DFT results

- Pb4TeSSe2 in I4/mmm: DFT (PBEsol) bulk elastic modulus 52 GPa
- InAlO3 in R32, no. 155: SevenNet-l3i5+D3(BJ) (machine-learned potential) formation energy -2.29 eV atom⁻¹
- Zn4S3Se in Cm, no. 8, (010)-oriented surface, 5.8 Å thin film: PET-OMAD-S (machine-learned potential) γ_surf 0.45 J m-2
- FeNiI4, sheet: revPBE WF 4.81 eV
- Hf3ZrSSe7 in Cm, sheet, 2 layers: HSE06@PBE ionization potential 5.99 eV
- Nb2CrB2 in P4/mbm, no. 127, neutral missing Nb atom (v_Nb), vs. pure elements, 30 atoms/cell: DFT (PBE) formation energy E_f 5.49 eV
- rhombohedral graphite (C) in R-3m: rev-vdW-DF2 cell volume per atom 8.7 Å³ per atom [measured: volume 8.74 Å³/atom (diffraction)]
- Bi4Sb2Se3Te6 in Cm, no. 8, atomically thin sheet, 2 monolayers: PBE+D3(BJ) mean NN distance 2.990 Å, vertical distance between the top and bottom atoms 17.29 Å, average interlayer spacing 9.937 Å
- CsRbSnBr4Cl2 in I-4m2, no. 119: DFT (PBE) m_e* 0.48 m0
- Mn2SSe in R-3m, I substituting for Se, 1 in 7: SevenNet-l3i5 (machine-learned potential) substitutional energy 0.76 eV
- 2H-BaCoO3: LAK (remark: doubtful: it includes the strain energy of another functional's geometry) formation energy -2.09 eV atom⁻¹
- Cs4NaAgTa2S8 in F222, no. 22: DFT (PBEsol) cell volume per atom 32.8 Å³ per atom
- HfAl in P4/mmm, no. 123: DFT (r2SCAN) lattice parameter along the a axis 2.991 Å, length of lattice vector c 4.143 Å
- InGa3Te2Se2 in P3m1, no. 156, As on the Se site (As_Se) (next to 3 Ga), site fraction 1/8: r2SCAN+D3(BJ) lattice parameter along the a axis 4.000 Å, length of lattice vector c 16.37 Å, mean dopant-site bond length (CN = 3) 2.457 Å, atomic volume change ΔΩ/Ω_0 -1.059 %
- In3Ga2P2As3 in R3m, no. 160: DFT (PBEsol) formation energy -0.22 eV atom⁻¹
- Na3CaYSe4 in P-43m, neutral Ca-on-Y antisite, 36-atom cell: DFT (r2SCAN) average nearest-neighbor outward relaxation at the defect site 0.150 Å, displacement d_max of the most displaced host atom 0.150 Å